Computed values

## B6N5P (space group Cm), -4.5% (001) biaxial strain, out-of-plane dimension fixed
rev-vdW-DF2 results
remark: doubtful
strain-induced change in total energy: 61.48 meV/atom

## CsPbClBr2 (space group P4/mmm)
PBE results
G_VRH: 8.50 GPa
E_Hill: 22.30 GPa
C11: 44.05 GPa
C12: 6.65 GPa
C13: 7.35 GPa

## CoNi3GeSi3 (space group Pm), biaxially strained by +1% in the (001) plane
r²SCAN results
remark: doubtful: the average over energy may be far from the value at the Fermi level itself, and can even change the other way
density of states within about 0.2 eV of the Fermi energy: 0.266 states/eV per atom

## Tl2Te5 (space group I4/m)
PET-MAD-S 1.6 (machine-learned potential) results
V/N: 37 Å^3/atom

## InGaAlP3 (space group P3m1)
GW (G0W0 from LDA) results
computed Eg^dir: 1.631 eV

## Sr2RuSnO6 (space group I4/m), uniaxial ε_[110] = +4.5%, ε⊥ = 0
PBEsol results
nearest-neighbor distance averaged over all atoms: 2.127 Å
d_min(Sn–first shell): 2.050 Å
maximum distance from Sn to its first-shell neighbors: 2.132 Å

## YScGa2N4 (space group R-3m), at the lattice parameters of YScIn2N4
rVV10 results
computed band-gap energy: 1.3 eV

## Ba2HfZrO6 (space group P4/mmm), -0.5% strain applied along the [110] axis
PBEsol results
total (electronic + ionic) dielectric constant: 53

## ordered W0.75Mo0.25S2 (space group Pmm2)
PET-MAD-S 1.6+D3(BJ) (machine-learned potential) results
V/N: 18 Å^3/atom

## spinel Lu2CdSe4, biaxially strained by +1% in the (110) plane
PBEsol results
V/N: 27 Å^3/atom

## Pt2Si (space group I4/mmm), -0.5% biaxial strain in the (001) plane
r²SCAN results
V/N: 15 Å^3/atom
measured: unstrained Pt2Si (I4/mmm): volume = 15.49 Å³/atom (diffraction)

## BaSnO2S (space group P4/mmm), at 10 GPa
LDA results
V/N: 16 Å^3/atom